{"compound": "In5Al3Sb8", "space_group": "Amm2", "method": "DFT-HSE06", "calculated widest gap in the density of states around EF [eV]": 0.901, "calculated electronic gap between occupied and empty levels [eV]": 0.901}
{"compound": "Mg2AgInS4", "space_group": "#121", "system": "Bi(S), 5% Bi-doped", "method": "DFT-HSE06", "calculated widest gap in the density of states around EF [eV]": 1.183, "calculated electronic gap between occupied and empty levels [eV]": 1.183, "net spin magnetization integrated over the cell [μB]": 1, "max. atomic spin moment ms [μB]": 0.337}
{"compound": "Sn3Si4Ge7", "space_group": "#44", "system": "neutral Ge(Si) (site 1 of 4), 28-atom supercell", "method": "DFT-HSE06", "calculated widest gap in the density of states around EF [eV]": 0.484, "calculated electronic gap between occupied and empty levels [eV]": 0.484}
{"compound": "Mg2Y3CrS8", "space_group": "#166", "system": "neutral v(S) (next to 1 Mg and 3 Y), 28-atom supercell", "method": "HSEsol", "calculated widest gap in the density of states around EF [eV]": 1.131, "net spin magnetization integrated over the cell [μB]": 6, "max. atomic spin moment ms [μB]": 3.075}
{"compound": "Sr2Bi2O7", "space_group": "Imma", "system": "Ti substituting for Bi (site 1 of 2), 1 in 8", "method": "DFT-HSE06", "calculated widest gap in the density of states around EF [eV]": 2.005, "calculated electronic gap between occupied and empty levels [eV]": 2.005, "net spin magnetization integrated over the cell [μB]": 1, "max. atomic spin moment ms [μB]": 0.818}
{"compound": "Mg2Zn3Se3Te2", "space_group": "Cm", "system": "neutral Te-on-Se antisite (site 3 of 3), 30-atom cell", "method": "DFT-HSE06", "calculated widest gap in the density of states around EF [eV]": 2.542, "calculated electronic gap between occupied and empty levels [eV]": 2.542}
{"compound": "La2CN3Cl", "space_group": "Cmmm", "system": "S substituting for Cl, 1 in 4", "method": "DFT (LDA)", "calculated widest gap in the density of states around EF [eV]": 1.876, "calculated electronic gap between occupied and empty levels [eV]": 0.000}
{"compound": "HfMoO4", "space_group": "#141", "system": "Cr(Mo), substituted fraction x = 1/4", "method": "DFT-HSE06", "remark": "doubtful", "calculated widest gap in the density of states around EF [eV]": 1.468}
{"compound": "BaIrPtO6", "space_group": "#149", "method": "B3LYP", "calculated widest gap in the density of states around EF [eV]": 1.473, "calculated electronic gap between occupied and empty levels [eV]": 1.473, "max. atomic spin moment ms [μB]": 1.234}
{"compound": "ordered Sc0.375In0.25Al0.375N", "space_group": "#10", "system": "Sn(Al) (site 1 of 2), substituted fraction x = 1/6", "method": "r2SCAN+D3(BJ)-ATM", "calculated widest gap in the density of states around EF [eV]": 2.089, "calculated electronic gap between occupied and empty levels [eV]": 0.000}
{"compound": "ordered K0.5Na0.5RuO3", "space_group": "#15", "system": "Li(Na), 16.7% Li-doped", "method": "HISS", "remark": "not the ground state", "calculated widest gap in the density of states around EF [eV]": 3.295, "calculated electronic gap between occupied and empty levels [eV]": 3.295, "net spin magnetization integrated over the cell [μB]": 12, "max. atomic spin moment ms [μB]": 0.504}
{"compound": "Sr2Sb2O2S3", "space_group": "#12", "experiment": "Sr2Sb2O2S3 (P21/c): band gap 2.44 eV (powder, diffuse reflectance)", "method": "AM05", "calculated widest gap in the density of states around EF [eV]": 1.079, "calculated electronic gap between occupied and empty levels [eV]": 1.079}
{"compound": "3R-GaSe", "system": "Ir(Ga) (site 2 of 2), substituted fraction x = 1/14", "experiment": "undoped GaSe (R3m): band gap 2.0 eV", "method": "HSE06+D3", "calculated widest gap in the density of states around EF [eV]": 1.283, "calculated electronic gap between occupied and empty levels [eV]": 1.283, "net spin magnetization integrated over the cell [μB]": 2, "max. atomic spin moment ms [μB]": 1.111}
{"compound": "SrBeSbH", "space_group": "#156", "system": "Sn(Sb), substituted fraction x = 1/9", "method": "DFT-r2SCAN", "calculated widest gap in the density of states around EF [eV]": 1.098, "calculated electronic gap between occupied and empty levels [eV]": 0.000}
{"compound": "Ca3PBr3", "space_group": "#221", "method": "DSH", "calculated widest gap in the density of states around EF [eV]": 3.358, "calculated electronic gap between occupied and empty levels [eV]": 3.358}
{"compound": "Mg2V2O7", "space_group": "#12", "system": "neutral Va(O) (2-fold site), 33-atom supercell", "method": "DFT-HSE06", "calculated widest gap in the density of states around EF [eV]": 2.927, "calculated electronic gap between occupied and empty levels [eV]": 2.927, "net spin magnetization integrated over the cell [μB]": 2, "max. atomic spin moment ms [μB]": 0.745}
{"compound": "beta-Ga2O3", "space_group": "#12", "system": "Fe(Ga) (6-fold site), substituted fraction x = 1/16", "experiment": "undoped Ga2O3 (C2/m): band gap 4.8 eV (approximate)", "method": "PBEsol+U", "calculated widest gap in the density of states around EF [eV]": 2.238, "calculated electronic gap between occupied and empty levels [eV]": 2.238}
{"compound": "ordered In0.25Al0.75P", "space_group": "#160", "system": "Tl(In), substituted fraction x = 1/4", "method": "DFT-HSE06", "calculated widest gap in the density of states around EF [eV]": 1.723, "calculated electronic gap between occupied and empty levels [eV]": 1.723}
{"compound": "RbAgH2Br4", "space_group": "I222", "method": "ωB97X", "calculated widest gap in the density of states around EF [eV]": 8.707, "calculated electronic gap between occupied and empty levels [eV]": 8.707}
{"compound": "ordered Mg0.5Cd0.25Zn0.25O", "space_group": "#115", "method": "DFT-HSE06", "calculated widest gap in the density of states around EF [eV]": 2.924, "calculated electronic gap between occupied and empty levels [eV]": 2.924}
{"compound": "anatase TiO2", "space_group": "#141", "system": "Pd(Ti), substituted fraction x = 1/10", "experiment": "undoped TiO2 (anatase, I41/amd): band gap 3.2 eV (bulk)", "method": "BEEF-vdW", "calculated widest gap in the density of states around EF [eV]": 1.480, "calculated electronic gap between occupied and empty levels [eV]": 1.480}
{"compound": "Fr3Cu3As2", "space_group": "#166", "system": "C(As), substituted fraction x = 1/8", "method": "DFT-HSE06", "calculated widest gap in the density of states around EF [eV]": 1.125, "calculated electronic gap between occupied and empty levels [eV]": 1.125, "net spin magnetization integrated over the cell [μB]": 1, "max. atomic spin moment ms [μB]": 0.289}
{"compound": "CsRbAg2HfSe4", "space_group": "P2", "method": "r2SCAN+D3(BJ)-ATM", "calculated widest gap in the density of states around EF [eV]": 2.211, "calculated electronic gap between occupied and empty levels [eV]": 2.211}
{"compound": "NbSe2IBr", "space_group": "#2", "method": "r2SCAN+D3(BJ)-ATM", "calculated widest gap in the density of states around EF [eV]": 1.178, "calculated electronic gap between occupied and empty levels [eV]": 1.178}